[PBE+U] monoclinic CoHgAs2O7 (No. 15): largest spin moment on one atom = 2.720 μB
[r2SCAN] AgAuCrO3 (C2/c): largest spin moment on one atom = 2.760 μB
[PBEsol] tetragonal Gd2CuO4 (gadolinium cuprate) (No. 139), uniaxial [110] strain of -0.5%: largest spin moment on one atom = 6.772 μB, energy relative to the unstrained cell = 0.367 meV/atom, uniaxial stress, positive in tension = -1.599 GPa
[HSE06] CuClBr, 2D sheet: largest spin moment on one atom = 0.467 μB
[PBE] trigonal intermetallic EuMg2Bi2 (No. 164): largest spin moment on one atom = 6.836 μB
[r2SCAN] cubic calcium vanadium rhodium oxide CaV3Rh4O12 (No. 204): largest spin moment on one atom = 1.870 μB
[PBE+U] orthorhombic thallium copper vanadium oxide TlCu6VO8 (No. 44): largest spin moment on one atom = 3.310 μB
[r2SCAN] monoclinic potassium manganese oxide K2Mn6O13 (No. 12): largest spin moment on one atom = 3.000 μB
[PBEsol] CuCrO4 (copper(II) chromate), 2D sheet (remark: doubtful): largest spin moment on one atom = 0.249 μB
[PBE+U] tetragonal manganese nickel fluoride Mn2NiF6 (No. 136): largest spin moment on one atom = 4.670 μB
[PBE+U] CuZnO2 (P-6m2) (remark: doubtful): largest spin moment on one atom = 0.002 μB
[vdW-DF-cx] tetragonal intermetallic NaMnBi (No. 129), (110) in-plane biaxial strain of +1.5%: largest spin moment on one atom = 4.182 μB; vs expt.: unstrained NaMnBi (PbFCl type, P4/nmm): ordered moment 4.58 μB (for Mn, extrapolated to 0 K)
[r2SCAN] trigonal molybdenum chromium indium oxide Mo4Cr2InO17 (No. 164): largest spin moment on one atom = 1.800 μB
[r2SCAN] Cs2AgFe3F12 (C2/m): largest spin moment on one atom = 4.270 μB
[r2SCAN] hexagonal Gd2O3 (P-3m1), +1.6% uniaxial strain along [0001]: largest spin moment on one atom = 6.753 μB
[r2SCAN] orthorhombic VFeO3F (No. 36): largest spin moment on one atom = 4.040 μB
[PBE+U] PbCr4O9 (P2/c): largest spin moment on one atom = 2.960 μB
[r2SCAN+rVV10] tetragonal iron gallium telluride FeGa2Te4 (No. 111), at p = 3 GPa: largest spin moment on one atom = 3.258 μB
[PBE+U] HgNiCl4, sheet: largest spin moment on one atom = 1.684 μB
[r2SCAN] monoclinic FeLi2BO4 (No. 7): largest spin moment on one atom = 4.020 μB
[PBEsol] ilmenite-type manganese metastannate, (0001) in-plane biaxial strain of -1.5%: largest spin moment on one atom = 3.986 μB, energy relative to the unstrained cell = 4.981 meV/atom, mean in-plane stress, positive in tension = -4.477 GPa
[PBEsol] tetragonal sodium manganese antimonide NaMnSb (No. 129): largest spin moment on one atom = 3.596 μB; vs expt.: ordered moment 4.08 μB (for Mn, at 24 K, by neutron diffraction)
[r2SCAN] LiMnO2 (Pmmn), +1.5% biaxial strain in the (010) plane, other dimensions held: largest spin moment on one atom = 3.623 μB, energy relative to the unstrained cell = 4.102 meV/atom, mean in-plane stress, positive in tension = 5.155 GPa; vs expt.: LiMnO2 (Pmmn): ordered moment 3.69 μB (for Mn, at 11 K, by neutron diffraction, on a powder)
[PBE+U] tetragonal barium europium iridium germanide BaEu2Ir4Ge16 (No. 139): largest spin moment on one atom = 6.720 μB